Calculated properties

| compound | symmetry | case | theory | atomic volume [Å³ per atom] | lab value |
|---|---|---|---|---|---|
| SnSi₃ | P3̄m1 | - | DFT-LDA | 22.8 | - |
| Pt₃Al | I4/mcm | - | LAK | 15.3 | - |
| AlB₅N₆ | P3m1 | under 10 GPa pressure | GGA-PBEsol | 6.4 | - |
| In₂Ga₃As₂Sb₃ | R3m | +1% biaxial strain parallel to (101̄0) | PET-OMAD-S (machine-learned potential) | 28.8 | - |
| Ta3Sn | Pm-3n | -1% uniaxial strain along [111] | GGA-PBEsol | 18.2 | unstrained Ta3Sn (Pm-3n): volume = 18.36 Å³/atom (diffraction) |
| Cs2HgF5 | P4/mmm | - | HSE | 24.3 | - |
| RbLiBr2 | Immm | at 4.5 GPa | WC | 25.8 | RbLiBr2 (Cmcm) at ambient pressure: volume = 31.56 Å³/atom (diffraction) |
| Mg2CaBN3 | P63/mmc | -0.5% biaxial strain in the (0001) plane | GGA-PBEsol | 14.1 | - |
| Nb₃VAu₄ | I4/mmm | - | HSE | 17.1 | - |
| Ba₂SrAs₂O₈ | R3̄m | - | PET-MAD-S 1.6+D3(BJ) (machine-learned potential) | 15.1 | - |
| SnBiO2Cl | I4mm | - | DFT-LDA | 18.0 | - |
| B2 AuMg | Pm-3m | +0.75% biaxial strain in the (001) plane | r2SCAN+SOC | 17.4 | unstrained AuMg (Pm-3m): volume = 17.48 Å³/atom (diffraction) |
| Pd₂AlGa | P4/mmm | - | PET-OMat-S (machine-learned potential) | 14.8 | - |
| Tl₂Ga₂STe₃ | P3m1 | - | r2SCAN+D3(BJ) | 31.4 | - |
| KRbTeSe | P3m1 | - | N12-SX | 41.2 | - |
| ZnPb2SnTe4 | P2/m | - | r²SCAN | 31.2 | - |